Calculated properties

Crystal & Space group & System & Functional & Remark & Result & experimental value \\
\hline
Al$_{3}$B$_{3}$N$_{5}$P & Amm2 & - & LDA & - & mean electron effective mass 0.48 electron masses & - \\
ZrSi$_{2}$ & Fddd & (001)-plane biaxial strain: -3% & PET-OMAD-S (machine-learned potential) & - & volume 15.5 Å³ per atom & unstrained ZrSi2 (Cmcm): volume 16.79 Å³/atom (diffraction) \\
WMoTe4 & P21/m & -3.6% uniaxial strain along [010], other dimensions held & PBE+D3(BJ) & - & density of states within about 0.4 eV of the Fermi level 0.357 states/eV per atom; energy relative to the unstrained cell 13.99 meV/atom; uniaxial stress, positive in tension -4.854 GPa & - \\
NbNO & I4$_{1}$md & pressurized to 16 GPa & GW (G₀W₀@PBEsol) & - & calculated smallest direct gap 2.187 eV & NbNO (P21/c): band gap 2.1 eV (film) \\
CdScS2Cl & P2/m & - & LDA & - & lattice constant a 3.870 Å; lattice constant b 3.586 Å; lattice constant c 7.881 Å; density 4.022 g/cm³; mean distance to the nearest neighbour 2.524 Å; β of the conventional cell 104.1 ° & - \\
Sr$_{2}$HfSnO$_{6}$ & P4/m & pressurized to 8 GPa & HSE06@PBE & - & calculated band gap 5.82 eV & - \\
L12 Fe$_{3}$Pt & - & - & PBE & - & calculated band gap 0.00 eV & - \\
SnO$_{2}$ & - & 2D sheet, in-plane uniaxial ε = -1%, ⊥ shortest lattice translation & PBE & - & calculated band gap 2.66 eV & - \\
WMoS4 & - & sheet, +1% biaxial strain in its plane & PBE & - & electron affinity 4.30 eV & - \\
GdNi$_{2}$Si$_{2}$ & I4/mmm & - & PET-OMat-S (machine-learned potential) & - & volume 15.2 Å³ per atom & - \\
GaScO3 & C2/m & - & PBEsol & - & density 4.936 g/cm³; mean distance to the nearest neighbour 1.951 Å; lattice constant a 11.05 Å; lattice constant b 3.068 Å; lattice constant c 6.688 Å; β of the conventional cell 105.1 ° & - \\
Sr$_{2}$TiZnO$_{6}$ & P4/mmm & - & PBEsol & - & density 5.368 g/cm³; mean distance to the nearest neighbour 2.094 Å; lattice constant a 5.523 Å; lattice constant c 3.899 Å; mean distance from the Zn site to its 6 nearest neighbours 1.977 Å & - \\
InGaS$_{2}$ & I222 & - & PBE & doubtful: the gap is so narrow that the bands may be inverted & mean electron effective mass 0.38 electron masses & - \\
Bi2Sb2SeTe2S3 & - & sheet & PBE0@PBE & - & ionization potential 5.90 eV & - \\
GdScFe$_{4}$ & F-43m & pressurized to 3 GPa & PBEsol & not the ground state & net magnetic moment 2.06 μB per atom & - \\
Co$_{2}$Au$_{3}$In$_{3}$ & P3m1 & - & LDA & - & calculated band gap 0.00 eV & - \\